Computed values

formula  space group  system  functional  remark  result  expt.
TiNb5W2Al4  I4mm  +2.4% shear strain between [110] and [001]  mTASK  -  mean density of states in a window of roughly ±0.4 eV centred on EF 0.611 states/eV per atom  -
wurtzite ZnSe  -  -  HSE  -  theoretical band gap Eg 2.47 eV  band gap 2.8 eV (wurtzite, 0 K, direct)
FeSbS  No. 14  -  DFT-LDA  -  V/N 15.6 A^3/atom  volume 16.59 Å³/atom (diffraction)
SrCaSi  No. 216  -  r²SCAN  -  V/N 33.9 A^3/atom  SrCaSi (Pnma): volume 30.63 Å³/atom (diffraction)
YPdGa2Al4  No. 123  -  GGA-PBEsol  -  bulk modulus B0 98 GPa  -
RbTlSe  No. 160  -  DFT-LDA  -  directionally averaged hole effective mass (harmonic mean) 0.743 mₑ; shear modulus (VRH average) 8.70 GPa; polycrystalline Young's modulus (Hill) 22.88 GPa; second-order elastic constant C11 27.72 GPa; second-order elastic constant C12 13.94 GPa  -
PbAt2  No. 186  +2.4% uniaxial strain parallel to [11-20]  rVV10  -  lowest zone-centre optic mode frequency (negative when imaginary) 14.94 1/cm  -
Al2S3  C2/m  -3% biaxial strain in the (001) plane, other dimensions held  MACE-MPA-0+D3(BJ) (machine-learned potential)  without LO-TO splitting  maximum zone-center phonon frequency (no LO-TO splitting) 562 1/cm  -
VCu3  No. 221  -  HSE  -  lowest zone-centre optic mode frequency (negative when imaginary) 150.5 1/cm  -
CuGeSbTe  No. 160  -  SevenNet-0 (machine-learned potential)  -  lowest zone-centre optic mode frequency (negative when imaginary) 36.83 1/cm  -
FeB2  Pmmn  -  GGA-PBEsol  -  mean density of states in a window of roughly ±0.2 eV centred on EF 0.292 states/eV per atom  -
WMoIrRh  No. 47  -  r²SCAN  -  crystal density 16.25 g/cm3; average nearest-neighbor distance 2.745 Å; lattice parameter a 3.877 Å; lattice parameter b 3.888 Å; cell parameter along the c axis 3.897 Å; average of the 12 shortest interatomic distances from the Rh site 2.749 Å  -